Hf2ZrNbN3 (11-20) [R3m] (4.8 Å thick film) was studied in BEEF-vdW (remark: doubtful: it includes the strain energy of another functional's geometry), where its γ_surf equals 2.2 J/m^2.
Within DFT (r2SCAN), CrCo [Pmma] is found to have a unit-cell edge length a of 3.972 Å, a cell length b of 2.451 Å, a c of 4.316 Å, a ρ of 8.770 g/cm^3, a mean nearest-neighbour distance of 2.431 Å and a minimum nearest-neighbour distance of 2.431 Å.
Within DFT (PBEsol), ZrFeRhGa (110) [F-43m] (8.6 Å thick film) is found to have a γ_surf of 2.1 J/m^2.
ZnIn2GeN4 [I-42m] was studied in HISS, where its calculated band gap equals 2.3 eV.
Within r²SCAN+SOC, neutral V_In in ordered Hf2In0.5Ga0.5 [P4/mcc] (24-atom simulation cell, with respect to the elemental phases) (remark: doubtful: it includes the strain energy of another functional's geometry) is found to have a formation energy of 1.5 eV.
VMoSb4 [Cm] was studied in optB88-vdW, where its density of states N(E) averaged over approximately EF ± 0.4 eV equals 0.540 states/eV per atom.
Experimentally, NaBa3N (P63/mmc) has a = 8.441 Å. Within DFT (r2SCAN), hexagonal antiperovskite NaBa3N is found to have a unit-cell edge length a of 8.516 Å and a c of 6.930 Å.
Within HISS, BaSrCdPBi [Cmc2_1] is found to have a calculated band gap of 0.8 eV.